Computed values

* tetragonal BaTi3O6 (P4/mmm), at 3 GPa: PBE density of electronic states g(E) within roughly 0.2 eV on either side of the Fermi level 0.367 states/eV per atom, spin polarization P close to the Fermi level 54.27 %, maximum spin magnetic moment on a single atom 1.026 Bohr magnetons
* InGa3As4 (P-43m): PBEsol length of lattice vector a 5.767 angstrom, ρ 5.400 g/cc, average distance from each atom to its closest neighbor 2.483 angstrom, shortest As–neighbor distance in the first coordination shell 2.467 angstrom, maximum first-shell bond length around arsenic 2.592 angstrom
* cubic perovskite CsCdF3: HSE06+D3(BJ) calculated VBM–CBM gap 5.31 eV
* BN (Fmm2), +3% biaxial strain in the (010) plane: HSE03 calculated lowest direct bandgap 5.409 eV [measured: BN (hexagonal (h-BN), P63/mmc): smallest direct gap = 6.45 eV (film, doped, 300 K, photocurrent excitation spectroscopy)]